Compound; Symmetry; Case; experiment; Theory; Remark; Result
ordered TiGe0.25Si1.75; No. 5; +3% strain applied along the [001] axis; -; GGA-PBEsol; -; "lattice parameter a 4.754 angstrom; b 8.214 angstrom; c lattice constant 8.787 angstrom; crystallographic density Dx 4.459 g cm⁻³; average nearest-neighbor distance ⟨dNN⟩ 2.571 angstrom; shortest center-to-vertex distance in the Si coordination polyhedron 2.536 angstrom"
Pt2PdNiSi4; No. 6; biaxially strained by +2% in the (100) plane; -; GGA-PBEsol; -; "average DOS within approximately ±0.2 eV of the Fermi level 0.308 states/eV per atom; E_strain 10.22 meV atom⁻¹; avg. in-plane stress (+ = tension) 5.525 GPa"
CdZnSeTe; R3m; -; -; LDA; -; ΔHf -0.34 eV/atom
NbWSSe3; No. 156; -; -; r²SCAN+rVV10; -; average DOS within approximately ±0.2 eV of the Fermi level 0.429 states/eV per atom
K5AgS3; P-62m; +1.5% biaxial strain in the (0001) plane; -; GGA-PBEsol; -; cell volume per atom 33.0 A^3/atom
rutile HfO2; P42/mnm; -; HfO2 (P21/c): volume 11.53 Å³/atom (diffraction); GGA-PBEsol; -; cell volume per atom 12.3 A^3/atom
Ni4InGe; No. 187; -; -; PET-OMat-S (machine-learned potential); -; "elastic stiffness coefficient c44 17.11 GPa; Poisson's ratio (Voigt–Reuss–Hill average) 0.405; isotropic aggregate VP 4.711 km/s; shear sound speed (polycrystalline) 1.886 km/s; elastic Debye temperature θD 271.0 K"
In2CS; No. 160; -; -; GGA-PBE; -; lowest zone-centre optic mode frequency (negative when imaginary) 66.48 1/cm
rhombohedral In2O3; -; -; -; WC; doubtful; hole conductivity effective mass (directional harmonic mean) 3.162 m₀
ordered Ga0.5Al0.5As0.5P0.5; No. 6; -4.5% strain applied along the [010] axis; -; GGA-PBEsol; -; "lattice parameter a 5.673 angstrom; b 3.756 angstrom; c lattice constant 7.876 angstrom; crystallographic density Dx 4.009 g cm⁻³; average nearest-neighbor distance ⟨dNN⟩ 2.369 angstrom; shortest center-to-vertex distance in the As coordination polyhedron 2.405 angstrom"
ordered Hf0.5Zr0.5MoN2; No. 187; biaxially strained by -2% in the (0001) plane; -; PET-OMat-S (machine-learned potential); -; cell volume per atom 10.7 A^3/atom
TiO2(B); No. 12; -3% [010] uniaxial strain, lateral dimensions fixed; TiO2 (TiO2 (B), C2/m): band gap 3.0 eV (n-type); LDA; -; calculated band gap Eg 2.84 eV